rocksalt SmTe (Fm-3m, no. 225), 4f electrons treated as valence
functional: RPBE
atomic volume: 36.2 Å³/atom

defect chalcopyrite HgGa2Se4
functional: BEEF-vdW
atomic volume: 27.8 Å³/atom

PbBi2S4 (Pnma, no. 62)
functional: r²SCAN+rVV10
atomic volume: 25.0 Å³/atom
measured: volume 25.19 Å³/atom (diffraction)

Mg2Pb (Fm-3m, no. 225)
functional: MACE-MPA-0 (a learned potential that was trained on PBE), at its own relaxed structure and not DFT's
atomic volume: 27.5 Å³/atom
measured: volume 26.38 Å³/atom (293 K, diffraction)

Heusler Co2TiSn (Fm-3m, no. 225)
functional: B3LYP
atomic volume: 14.5 Å³/atom
measured: volume 13.91 Å³/atom (diffraction)

B2 TiCo
functional: PBE+D3
atomic volume: 12.8 Å³/atom

CuAlTe2 (I-42d, no. 122)
functional: RPBE
atomic volume: 29.1 Å³/atom

KSbSe2 (P-1, no. 2)
functional: PBE
atomic volume: 34.5 Å³/atom
measured: volume 30.48 Å³/atom (diffraction)

Pd2HfGa (Fm-3m, no. 225)
functional: MS2
atomic volume: 15.9 Å³/atom

wurtzite-derived BeSiN2
functional: RPBE
atomic volume: 8.6 Å³/atom
measured: volume 8.36 Å³/atom (diffraction)

BaAg2SnS4 (I222, no. 23)
functional: r2SCAN
atomic volume: 25.6 Å³/atom
measured: volume 24.78 Å³/atom (diffraction)

cubic CsSnCl3
functional: LDA
atomic volume: 31.8 Å³/atom
measured: volume 33.35 Å³/atom (diffraction)

β-Nb3Br8
functional: AM05
remark: it relaxed far from the starting structure
atomic volume: 31.9 Å³/atom
measured: volume 25.64 Å³/atom (diffraction)

GdAlO3 perovskite
functional: PBEsol, at 300 K with vibrations, on the crystal relaxed again in that
atomic volume: 10.4 Å³/atom
measured: volume 10.38 Å³/atom (295 K, diffraction)

NdPt2 (Fd-3m, no. 227)
functional: MS2
atomic volume: 18.9 Å³/atom
measured: volume 18.98 Å³/atom (diffraction)

orthorhombic LaInO3 (Pnma)
functional: B3LYP
atomic volume: 14.5 Å³/atom
measured: volume 13.97 Å³/atom (295 K, diffraction)

L12 TmIn3
functional: MS2
atomic volume: 23.4 Å³/atom
measured: volume 23.53 Å³/atom (diffraction)

AuCd-type MoPt
functional: B3LYP
atomic volume: 15.6 Å³/atom

Sc5Si3 (P63/mcm)
functional: HSE06
atomic volume: 19.5 Å³/atom

tetragonal AgInSe2
functional: PBEsol
atomic volume: 27.3 Å³/atom
measured: volume 27.27 Å³/atom (diffraction)

La2Zr2O7 pyrochlore
functional: PBEsol
atomic volume: 14.1 Å³/atom
measured: volume 14.26 Å³/atom (diffraction)

α-FeP4 (P21/c)
functional: revPBE+D3
atomic volume: 13.7 Å³/atom
measured: FeP4 (C2221): volume 14.13 Å³/atom (diffraction)

EuIn2As2 (P63/mmc, no. 194)
functional: revPBE
atomic volume: 29.4 Å³/atom
measured: volume 27.42 Å³/atom (90 K, diffraction)

AlSb
functional: r²SCAN0
atomic volume: 29.0 Å³/atom
measured: volume 28.86 Å³/atom (diffraction)

CsMnBr3 (P63/mmc, no. 194)
functional: rVV10
atomic volume: 31.9 Å³/atom
measured: volume 32.76 Å³/atom (diffraction)

CeNi2Al3 (P6/mmm, no. 191)
functional: rev-vdW-DF2
atomic volume: 16.1 Å³/atom

θ-CuAl2 (I4/mcm, no. 140)
functional: vdW-DF3-opt2
atomic volume: 14.7 Å³/atom
measured: volume 14.96 Å³/atom (diffraction)

Ba2In2Se5 (Pbca, no. 61)
functional: r²SCAN+D4
atomic volume: 31.1 Å³/atom
measured: volume 30.57 Å³/atom (diffraction)

2D layered perovskite Cs3Sb2I9
functional: B3LYP
atomic volume: 53.8 Å³/atom
measured: volume 45.73 Å³/atom (diffraction)

CsCl-type HfRu
functional: revPBE+D3
atomic volume: 16.5 Å³/atom
measured: volume 16.77 Å³/atom (diffraction)

Th2Se5 (Pbcn, no. 60)
functional: r2SCAN
atomic volume: 24.7 Å³/atom
measured: volume 24.07 Å³/atom (diffraction)

HoB2 (P6/mmm)
functional: LAK
atomic volume: 12.1 Å³/atom
measured: volume 11.85 Å³/atom (diffraction)